Calculated properties

HSE06+D3(BJ) gives trigonal AlPSiS (P3m1) (lattice fixed to that of AlAsSiS) a calculated smallest direct gap of 2.686 eV.

r2SCAN0 predicts that monoclinic InSbS₄ (P2/m) (-1.5% strain applied along the [010] axis) has a calculated smallest direct gap of 2.482 eV.

HSE06 gives orthorhombic Mg₃Te₂Se (Immm) a calculated smallest direct gap of 1.114 eV.

Measurements on Ga2SeTe2 (defect zincblende with ordered vacancy planes, F-43m) find a band gap of 1.22 eV (optical transmission and reflectance). HSE06 gives orthorhombic Ga₂SeTe₂ (Imm2) a calculated smallest direct gap of 1.960 eV.

When unstrained WSe2 (P63/mmc) is measured, the smallest direct gap is 1.69 eV (0 K, reflectance of the A exciton). GW (G0W0 from HSE06) gives 2H-WSe₂ (P6₃/mmc) ((0001) biaxial strain, ε = +1.5%) a calculated smallest direct gap of 1.860 eV.

HSE06 predicts that trigonal Na₂TiCl₆ (P-3m1) has a calculated smallest direct gap of 3.298 eV.

HSE06 gives rhombohedral RbK₄AuSb₂ (R-3m) a calculated smallest direct gap of 1.751 eV.

DD-PBE0 gives triclinic BaCl₄ (P-1) a calculated smallest direct gap of 5.165 eV.

PBEsol+SOC predicts that cubic TiAuGa (F-43m) has a calculated smallest direct gap of 0.650 eV.

vdW-DF3-opt1 gives rhombohedral Au₃TaSeTe₃ (R3m) a calculated smallest direct gap of 1.087 eV.

HSE06 gives monoclinic K₂LaYO₄ (P2/m) a calculated smallest direct gap of 5.081 eV.

HSE06+D3 predicts that 1T-PtS₂ ([1-100], [0001] shear strain component = +2.25%) has a calculated smallest direct gap of 1.619 eV, an energy relative to the unstrained cell of 0.628 meV/atom and a shear stress of 0.440 GPa.

HSE06+D3(BJ) gives trigonal Hf₂ZrPbSe₈ (P3m1) a calculated smallest direct gap of 0.992 eV.

HSE06 gives rhombohedral ZrSn₂N₄ (R3m) a calculated smallest direct gap of 2.013 eV.

HSE06 gives rhombohedral CsKCl₂ (R-3m) (lattice fixed to that of CsAgCl₂) a calculated smallest direct gap of 4.185 eV.

HSE06 predicts that tetragonal Ga₂AlP₂Bi (I-4m2) has a calculated smallest direct gap of 0.594 eV.